DFT results

| formula | space group | system | theory | average volume per atom [Å³/atom] | observed |
|---|---|---|---|---|---|
| Mn3V6Ti2Hf | Immm | - | HSE06 hybrid DFT | 13.5 | - |
| AlGaSb2 | P2/m | - | DFT-LDA | 28.5 | - |
| 3R-tungsten disulfide | R3m | at 2 gigapascals | PET-OMat-S+D3(BJ) (machine-learned potential) | 17.0 | WS2 (R3m) at ambient pressure: volume 17.74 Å³/atom (diffraction) |
| Al2GaAs3 | Imm2 | - | GFN1-xTB (tight binding) | 22.4 | - |
| chalcopyrite copper indium sulfide | I-42d | +1% (001) biaxial strain | DFT (PBEsol) | 20.9 | unstrained CuInS2 (I-42d): volume 21.22 Å³/atom (diffraction) |
| W3Ti | Immm | - | SevenNet-l3i5 (machine-learned potential) | 16.0 | - |
| SnCdTe2 | P3m1 | - | rVV10 | 38.0 | - |
| Zn2SeTe | P3m1 | - | MACE-MPA-0+D3(BJ) (machine-learned potential) | 25.6 | - |